Q: What does GGA-PBEsol give for B2 AuMg?
A: The cell volume per atom is 17 A^3/atom.
Experimentally, it has a volume of 17.31 Å³/atom (diffraction).

Task: estimate the GGA-PBE result for ScYAl2O6 (scandium yttrium aluminum oxide) [P4/mmm, no. 123].
Answer: cell volume per atom 10 A^3/atom

Task: estimate the PET-OMAD-S (machine-learned potential) result for Nb5Ge3 [I4/mcm].
Answer: formation energy -0.6 eV per atom

Q: What does GGA-PBEsol give for Cu2CaSnSe4 (copper calcium tin selenide) [I-42m, no. 121]?
A: The crystal density is 4.938 g/cm^3, the ⟨d_NN⟩ is 2.495 angstrom, the unit-cell parameter a is 6.090 angstrom, the c-axis lattice parameter is 10.91 angstrom and the average Ca-site bond length (4 nearest neighbors) is 2.825 angstrom.

Q: What does GGA-PBEsol give for the Fe-Co-Ni compound Fe4CoNi [Pm, no. 6]?
A: The cell volume per atom is 11 A^3/atom.

Task: estimate the PBE+D3 result for Al4As3PO16 [I-4, no. 82] (+3% strain along [001], no Poisson relaxation).
Answer: calculated energy gap 4.4 eV

Q: What does GGA-PBE give for AgNbO3 [Fd-3m] (remark: doubtful)?
A: The directional harmonic mean hole mass ⟨1/m_h*⟩⁻¹ is 1.075 m0.

Q: What does r2SCAN meta-GGA give for ZrGeSi2O8 [C2/m, no. 12] (at a pressure of 4 GPa)?
A: The largest O–ligand distance in the first coordination shell is 2.035 angstrom and the relative volume change is -1.444 %.

Q: What does GGA-PBEsol give for CsAg3O2 [P-3m1]?
A: The cell volume per atom is 25 A^3/atom.

Q: What does PET-OMat-S (machine-learned potential) give for the Ni-Al compound NiAl [P-6m2, no. 187]?
A: The cell volume per atom is 13 A^3/atom.
Experimentally, NiAl (Pm-3m) has a volume of 11.96 Å³/atom (diffraction).

Task: estimate the rev-vdW-DF2 result for SbB3N4 [P-6m2, no. 187] (same cell size and shape as AlB3N4) (remark: doubtful).
Answer: electronic DOS in a window of about ±0.2 eV centered on the Fermi energy 0.136 states/eV per atom

Task: estimate the DFT-LDA result for InGaNAs [R3m] (+2% biaxial strain in the (11-20) plane).
Answer: cell volume per atom 18 A^3/atom

Task: estimate the rev-vdW-DF2 result for ordered MoS0.25Se1.75 [Pm, no. 6].
Answer: calculated energy gap 0.8 eV

Task: estimate the GGA-PBEsol result for NdVO3 (neodymium vanadium oxide) [Pm-3m, no. 221] (at a pressure of 3 GPa).
Answer: cell volume per atom 11 A^3/atom
Experimentally, NdVO3 (Pm-3m) at ambient pressure has a volume of 11.77 Å³/atom (diffraction).

Q: What does r2SCAN meta-GGA give for Ag2In3 [C2/m] (at 2 GPa) (remark: doubtful: the k-mesh, or the interpolation on it, may be too coarse)?
A: The electronic DOS in a window of about ±0.2 eV centered on the Fermi energy is 0.340 states/eV per atom.

Task: estimate the r²SCAN+SOC result for a 2D form of Sn2SbPCl2.
Answer: directional harmonic mean hole mass ⟨1/m_h*⟩⁻¹ 0.160 m0

Q: What does RPBE+SOC give for SnPbSi4Ge6 [Pm, no. 6] (biaxially strained by -4.5% in the (010) plane, cell otherwise fixed)?
A: The electronic DOS in a window of about ±0.4 eV centered on the Fermi energy is 0.054 states/eV per atom.

Task: estimate the MACE-MPA-0 (machine-learned potential) result for monoclinic Sc2O3.
Answer: formation energy -3.6 eV per atom
Experimentally, Sc2O3 (Ia-3) has a formation enthalpy of -1905 kJ/mol.

Q: What does PET-MAD-S 1.6 (machine-learned potential) give for InGa2AlP4 (indium gallium aluminum phosphide) [Cm, no. 8] ((010) plane strained biaxially by +1%)?
A: The strain energy is 2.074 meV atom⁻¹ and the mean in-plane stress (negative in compression) is 1.541 GPa.

Q: What does SCAN give for CsLiO [P63/mmc]?
A: The cell volume per atom is 18 A^3/atom.

Task: estimate the GGA-PBEsol result for RuNbO4 [Cmmm].
Answer: cell volume per atom 11 A^3/atom

Q: What does revPBE give for Ge3Si3N8 [Pm]?
A: The electron effective mass is 0.44 m0.

Task: estimate the MACE-MPA-0 (machine-learned potential) result for the Ta-Ag compound Ta2Ag [P-3m1, no. 164].
Answer: Hill shear modulus 36.46 GPa, polycrystalline Young's modulus (Hill) 99.89 GPa, elastic modulus C11 195.1 GPa, elastic modulus C12 91.86 GPa, elastic modulus C13 77.45 GPa and elastic modulus C33 277.4 GPa

Q: What does DFT-LDA give for Al3As2Sb [P3m1, no. 156] ((0001) plane strained biaxially by +0.5%)?
A: The directional harmonic mean hole mass ⟨1/m_h*⟩⁻¹ is 0.278 m0, the strain energy is 0.509 meV atom⁻¹ and the mean in-plane stress (negative in compression) is 0.728 GPa.

Task: estimate the GGA-PBE result for a 2D form of ordered W0.5Mo0.5Se2.
Answer: min. optical phonon freq. at Γ (imag. as negative) 100.0 cm-1

Q: What does GGA-PBE give for the Ti-Mo-Co compound TiMoCo [Amm2, no. 38]?
A: The unit-cell parameter a is 8.007 angstrom, the lattice parameter b is 5.007 angstrom and the c-axis lattice parameter is 8.719 angstrom.

Task: estimate the GGA-PBE result for LaBiFe2O6 (lanthanum bismuth iron oxide) [R3, no. 146].
Answer: largest single-site spin moment (m_max) 3.696 Bohr magnetons

Q: What does DFT-LDA give for a 2D form of PbSn3O4 (lead tin oxide) (ε = +2.4% along the shortest lattice translation, zero transverse strain) (remark: doubtful)?
A: The ionization potential is 4.8 eV.

Task: estimate the GGA-PBE result for a 2D form of TaS2 (tantalum sulfide) (+2% in-plane biaxial strain).
Answer: min. optical phonon freq. at Γ (imag. as negative) 201.9 cm-1

Q: What does PBE+D3(BJ) give for ordered Al0.5In0.5N [P3m1, no. 156]?
A: The calculated energy gap is 1.1 eV.
Experiment gives Al0.5In0.5N (alloy, wurtzite, P63mc) an optical gap of 2.56 eV (film, sputtered on sapphire, degenerate n-type 10^20-10^21 cm-3, Burstein-Moss shifted).

Task: estimate the GGA-PBE result for Al5Co2MnPtNi [Pm, no. 6].
Answer: electronic DOS in a window of about ±0.2 eV centered on the Fermi energy 0.493 states/eV per atom, DOS spin polarization near E_F -10.19 % and largest single-site spin moment (m_max) 1.168 Bohr magnetons

Q: What does GGA-PBEsol give for Ga2AlN3 (gallium aluminum nitride) [P3m1, no. 156] (remark: without LO-TO splitting)?
A: The top zone-centre optical mode is 746 cm-1.